Calculated properties

RuCoNiSi6 (P3m1, #156), -1.5% uniaxial strain along [0001] | DFT-PBE | density of states within about 0.2 eV of the Fermi level 0.372 states/eV per atom | energy relative to the unstrained cell 1.695 meV/atom | uniaxial stress, positive in tension -2.816 GPa
Sr2ZrNbO6 (P4/mmm, #123) | WC | density of states within about 0.2 eV of the Fermi level 0.209 states/eV per atom
Hf2VNbSi4 (Pmmm, #47) | DFT-PBE | density of states within about 0.2 eV of the Fermi level 0.562 states/eV per atom
Fe2PdNi (P4/mmm) | revTPSS | density of states within about 0.2 eV of the Fermi level 0.596 states/eV per atom | spin polarisation near the Fermi level -49.35 % | largest spin moment on one atom 2.787 μB
Fe2PBi (P-6m2, #187), at 7.5 GPa | DFT-PBEsol | density of states within about 0.2 eV of the Fermi level 1.071 states/eV per atom | mean Fermi velocity 2.165 10⁵ m/s | spin polarisation near the Fermi level -63.91 % | largest spin moment on one atom 0.990 μB
NbSiC2 (P63mc) | DFT (r2SCAN) | density of states within about 0.2 eV of the Fermi level 0.410 states/eV per atom
Ti2CoCu (P4/mmm, #123) | WC | density of states within about 0.2 eV of the Fermi level 1.234 states/eV per atom | mean Fermi velocity 2.290 10⁵ m/s | spin polarisation near the Fermi level 5.80 % | largest spin moment on one atom 0.639 μB
Co4HfTaSi4 (Cmmm, #65), on the lattice of Co4HfZrSi4 | DFT-PBEsol | density of states within about 0.2 eV of the Fermi level 0.559 states/eV per atom
Ir, at 3 GPa | revTPSS | density of states within about 0.2 eV of the Fermi level 0.901 states/eV per atom | mean Fermi velocity 7.966 10⁵ m/s | Drude plasma energy (mean over directions) 10.74 eV | resistivity times mean free path, ρλ (mean over directions) 3.688 10⁻¹⁶ Ω m²; vs measured: Ir (Fm-3m): product of resistivity and mean free path 3.8 10⁻¹⁶ Ω m² (film, 295 K, by Fuchs' model, Fuchs-Sondheimer fit of resistivity against thickness)
InBSb2 (P-4m2), +1% biaxial strain in the (001) plane | DFT-PBEsol (remark: doubtful) | density of states within about 0.2 eV of the Fermi level 0.136 states/eV per atom
Ru2CoCu (Pmm2) | DFT (r2SCAN) | density of states within about 0.2 eV of the Fermi level 0.965 states/eV per atom | mean Fermi velocity 2.882 10⁵ m/s | spin polarisation near the Fermi level -4.15 % | largest spin moment on one atom 1.826 μB
Ti3NiSi4 (Pm, #6), -1% biaxial strain in the (001) plane | DFT-PBEsol | density of states within about 0.2 eV of the Fermi level 0.506 states/eV per atom | energy relative to the unstrained cell 1.162 meV/atom | mean in-plane stress, positive in tension -1.279 GPa
Ta3As5 (Pmmm, #47) | revTPSS | density of states within about 0.2 eV of the Fermi level 0.541 states/eV per atom
TaWCo6 (P4/mmm, #123) | DFT-PBEsol | density of states within about 0.2 eV of the Fermi level 0.968 states/eV per atom
CuGaS2 (P4/mmm, #123), -1.6% uniaxial strain along [001] | LDA (VWN) | density of states within about 0.2 eV of the Fermi level 0.367 states/eV per atom | mean Fermi velocity 7.167 10⁵ m/s
Mo2Ti3N5 (Immm, #71) | DFT-PBE | density of states within about 0.2 eV of the Fermi level 0.432 states/eV per atom
Ba2SnNbO6 (P4/mmm, #123) | DFT-PBE (remark: doubtful) | density of states within about 0.2 eV of the Fermi level 0.102 states/eV per atom
Sn5Ge3 (Cm, #8) | rSCAN | density of states within about 0.2 eV of the Fermi level 0.049 states/eV per atom
PdNiSi2 (Pmn2_1, #31) | SCAN | density of states within about 0.2 eV of the Fermi level 0.276 states/eV per atom
Ni4Cd3Si3 (Pm), +2.4% biaxial strain in the (100) plane, other dimensions held | DFT-PBEsol | density of states within about 0.2 eV of the Fermi level 0.299 states/eV per atom | mean in-plane stress, positive in tension 7.033 GPa
L10 FeNi (P4/mmm), +2% biaxial strain in the (001) plane | rSCAN | density of states within about 0.2 eV of the Fermi level 0.666 states/eV per atom | mean Fermi velocity 4.830 10⁵ m/s | spin polarisation near the Fermi level -59.00 % | largest spin moment on one atom 2.940 μB | energy relative to the unstrained cell 6.668 meV/atom | mean in-plane stress, positive in tension 5.107 GPa; vs measured: unstrained FeNi (alloy, Fm-3m): ordered moment 2.6 μB (for Fe, neutron diffuse scattering)
NiMoP2 (P63/mmc), +2.4% uniaxial strain along [0001] | DFT (r2SCAN) | density of states within about 0.2 eV of the Fermi level 0.271 states/eV per atom | energy relative to the unstrained cell 6.089 meV/atom | uniaxial stress, positive in tension 5.971 GPa
CrNbTe4, 2D sheet | optB86b-vdW | density of states within about 0.2 eV of the Fermi level 0.466 states/eV per atom | spin polarisation near the Fermi level -16.20 % | largest spin moment on one atom 2.682 μB
AlSb (Cmcm, #63), +1.5% uniaxial strain along [010] | DFT-PBE | density of states within about 0.2 eV of the Fermi level 0.415 states/eV per atom | energy relative to the unstrained cell 0.338 meV/atom | uniaxial stress, positive in tension 0.300 GPa
Ti2Nb3Mo3 (Pmm2), +1.2% biaxial strain in the (010) plane | DFT (r2SCAN) | density of states within about 0.2 eV of the Fermi level 1.219 states/eV per atom | energy relative to the unstrained cell 2.884 meV/atom | mean in-plane stress, positive in tension 2.414 GPa
VZrSe4, sheet, +2.4% biaxial strain in its plane | revPBE | density of states within about 0.2 eV of the Fermi level 0.639 states/eV per atom | spin polarisation near the Fermi level 85.85 % | largest spin moment on one atom 1.533 μB | energy relative to the unstrained cell 10.23 meV/atom | mean in-plane stress, positive in tension 1.566 N/m
Hf4TaC5 (R-3m, #166) | DFT (r2SCAN) | density of states within about 0.2 eV of the Fermi level 0.182 states/eV per atom
L12 Fe3Pt (Pm-3m) | DFT-PBEsol | density of states within about 0.2 eV of the Fermi level 1.167 states/eV per atom | mean Fermi velocity 3.152 10⁵ m/s | spin polarisation near the Fermi level -36.11 % | largest spin moment on one atom 2.566 μB; vs measured: ordered moment 2.7 μB (Cu3Au type, for Fe, 4.2 K, atomically ordered)
In2SbAl2As5 (R3m), on the lattice of In2GaAl2As5 | DFT (r2SCAN) | density of states within about 0.2 eV of the Fermi level 0.217 states/eV per atom
MgPt (Pm-3m, #221) | DFT (r2SCAN) | density of states within about 0.2 eV of the Fermi level 0.466 states/eV per atom | mean Fermi velocity 7.094 10⁵ m/s | energy relative to the P213 structure -132.7 meV/atom
LiAg7 (Fm-3m) | DFT-PBE (remark: doubtful: the k-mesh, or the interpolation on it, may be too coarse) | density of states within about 0.2 eV of the Fermi level 0.289 states/eV per atom
NbWS4 (R3m, #160), at 1.5 GPa | PBE+D3(BJ) | density of states within about 0.2 eV of the Fermi level 0.403 states/eV per atom